Compound & Space group & Case & Theory & Remark & Result & measured \\
\hline
pyrochlore lutetium titanate & - & at 2 GPa & HSE03 & - & calculated bandgap energy 3.97 eV & - \\
ScIn3O6 & R3 & - & MACE-MPA-0+D3(BJ) (machine-learned potential) & - & cell volume per atom 12.7 Å³/atom & - \\
H2InFeO4 & Pm & - & DFT-PBEsol & - & formation energy -1.30 eV/atom & - \\
chalcopyrite silver aluminium telluride & - & +2.25% biaxial strain in (001), no Poisson relaxation & PBE+D3(BJ) & - & calculated bandgap energy 1.14 eV & unstrained AgAlTe2 (chalcopyrite, I-42d): band gap 2.2 eV \\
ordered Cd0.5Hg0.5Te & P-4m2 & at 1 GPa & Stillinger-Weber (force field) & - & min. optical phonon freq. at Γ (imag. as negative) 64.07 1/cm & - \\
YPbPI2 & P-6m2 & - & rVV10 & without LO-TO splitting & ω_max(Γ) 340 1/cm & - \\
Al5InTe3Se3 & - & sheet & DFT (LDA) & - & reciprocal of the direction-averaged inverse hole effective mass 2.314 m_e & - \\
SrMgH4 & P4/mmm & - & DFT-PBEsol & - & formation energy -0.28 eV/atom & - \\
InAlSb2 & Cm & - & AM05 & - & average DOS within approximately ±0.2 eV of the Fermi level 0.407 states/eV per atom & - \\
wurtzite boron nitride & - & - & DFT-PBE & - & cell volume per atom 6.0 Å³/atom & BN (F-43m): volume 5.91 Å³/atom (diffraction) \\
α-gallium(III) nitride & - & +3% biaxial strain parallel to (0001) & PBE+D3 & - & me* 0.15 m_e & unstrained GaN (wurtzite, P63mc): electron mass 0.2 m_e (at band edge) \\
CdCuO2 & P4/mmm & - & DFT-PBEsol & - & C13 135.3 GPa; C33 219.7 GPa; C44 40.06 GPa; Hill-averaged Poisson ratio 0.387; isotropic aggregate VP 5.309 km s⁻¹; polycrystalline shear wave velocity 2.279 km s⁻¹ & - \\
ordered Ba0.75Sr0.25Te & Pm-3m & uniaxially strained by -1% along [110] & DFT-PBEsol & - & reciprocal of the direction-averaged inverse hole effective mass 0.351 m_e; strain energy Es 0.470 meV atom⁻¹; longitudinal stress in uniaxial tension (+) or compression (−) -0.370 GPa & - \\
Ni4GeSi3 & Pm & +2% biaxial strain in the (001) plane & DFT-PBE & - & longest Ni bond length in the first coordination shell 2.876 Å; strain perpendicular to the (001) plane -1.848 % & - \\
PtPdTe2Se2 & Pm & uniaxially strained by +1.2% along [010] & DFT-PBEsol & - & average DOS within approximately ±0.2 eV of the Fermi level 0.418 states/eV per atom; strain energy Es 1.058 meV atom⁻¹; longitudinal stress in uniaxial tension (+) or compression (−) 1.292 GPa & - \\
Fe3Co3Ga2C & P4mm & - & PET-OMat-S (machine-learned potential) & - & bulk modulus B0 175 GPa & - \\
rock-salt tin antimonide & Fm-3m & - & PET-MAD-S 1.6 (machine-learned potential) & without LO-TO splitting & ω_max(Γ) 28 1/cm & - \\
PdSeS & Pca21 & +0.8% biaxial strain parallel to (001) & rev-vdW-DF2 & - & lattice parameter a 5.818 Å; unit-cell parameter b 5.722 Å; length of lattice vector c 7.170 Å; D_calc 6.051 g/cc; mean nearest-neighbour (NN) spacing 2.301 Å; shortest center-to-vertex distance in the Se coordination polyhedron 2.266 Å & - \\
ordered HgSe0.5Te0.5 & P3m1 & - & MACE-MPA-0 (machine-learned potential) & - & Voigt–Reuss–Hill shear modulus 13.11 GPa; modulus of elasticity (Hill average) 35.18 GPa; C11 57.81 GPa; C12 33.15 GPa; C13 23.54 GPa; C33 58.10 GPa & - \\
ScAl2GaO6 & R3 & +1.12% [1-100]/[0001] shear strain & DFT-r2SCAN & - & strain energy Es 0.403 meV atom⁻¹; shear stress τ 1.169 GPa & - \\
Sc4InGaN6 & Cm & - & PET-OMAD-S (machine-learned potential) & - & min. optical phonon freq. at Γ (imag. as negative) 107.4 1/cm & - \\
hcp Ir & P63/mmc & at 5 GPa & TPSS & doubtful & ⟨vF⟩ 5.348 10⁵ m/s & - \\
CsRbClI & P4mm & - & PBE0@PBE & - & calculated minimum vertical band gap 5.920 eV & - \\
indium (In) & I4/mmm & - & AM05 & - & average DOS within approximately ±0.2 eV of the Fermi level 0.438 states/eV per atom; ⟨vF⟩ 15.03 10⁵ m/s & - \\